Computed values

At the PBE level, the magnesium zinc oxide MgZn5O6 in R3 (+2% equibiaxial strain in (0001), other strain components zero) shows a direction-averaged hole mass m_h (harmonic mean) of 0.594 m₀. At the LDA level, MoAsBr in R3m (at 1 gigapascals) shows an atomic volume of 18.9 A^3/atom. At the PBEsol level, anatase TiO2 in I41/amd (at 4 GPa) shows an atomic volume of 11.1 A^3/atom. In experiments on TiO2 (I41/amd) at ambient pressure, the volume is 11.17 Å³/atom (diffraction). According to PBE, In2Al5P7 in R3m (on the lattice of In2Ga5P7) has a direction-averaged hole mass m_h (harmonic mean) of 0.350 m₀. At the PBE level, a two-dimensional crystal of tungsten selenide WSe2 (strained +1% along both in-plane axes) shows a strain energy E_s of 2.650 meV atom⁻¹ and a mean in-plane stress (σ_xx + σ_yy)/2 (negative in compression) of 1.361 N/m. According to MACE-MPA-0 (machine-learned potential), Si2GeC in Cm (+2% uniaxial strain along [010], other dimensions held) (remark: doubtful: it relaxed to a cell whose proportions differ from the given one's by over 8%) has a strain energy E_s of 2.460 meV atom⁻¹ and a longitudinal stress in uniaxial tension (+) or compression (−) of 2.523 GPa. According to SCAN, Ge5C3 in P-43m has a bulk modulus B_0 of 137 GPa. At the LDA level, NbTaKNaO6 in R3 shows an average electron effective mass of 0.55 m₀. According to PBE+D3(BJ), VLaAs2Cl2 in Pm (remark: doubtful) has a direction-averaged hole mass m_h (harmonic mean) of 1.114 m₀. At the PBEsol level, the magnesium zinc cadmium oxide Mg4ZnCdO6 in Pm (-0.5% isotropic strain within the (001) plane) shows a strain energy E_s of 0.523 meV atom⁻¹ and a mean in-plane stress (negative in compression) of -1.702 GPa. At the MACE-MPA-0 (machine-learned potential) level, the cobalt platinum ruthenium silicide Co2Pt5RuSi8 in Cm shows a polycrystalline shear modulus in the Voigt-Reuss-Hill approximation of 77.94 GPa, an E_Hill of 205.7 GPa, a ν_H of 0.320, a polycrystalline longitudinal elastic wave velocity v_l of 5.336 km/s, a S-wave velocity of the polycrystalline material of 2.748 km/s and a Debye temperature from elastic constants of 377.7 K. At the PBE level, Co2Pt2TiGe in P-6m2 shows an electronic DOS in a window of about ±0.2 eV centered on the Fermi energy of 0.752 states/eV per atom, a spin polarization near the Fermi level of -13.73 % and a max. atomic spin moment m_s of 1.219 μ_B.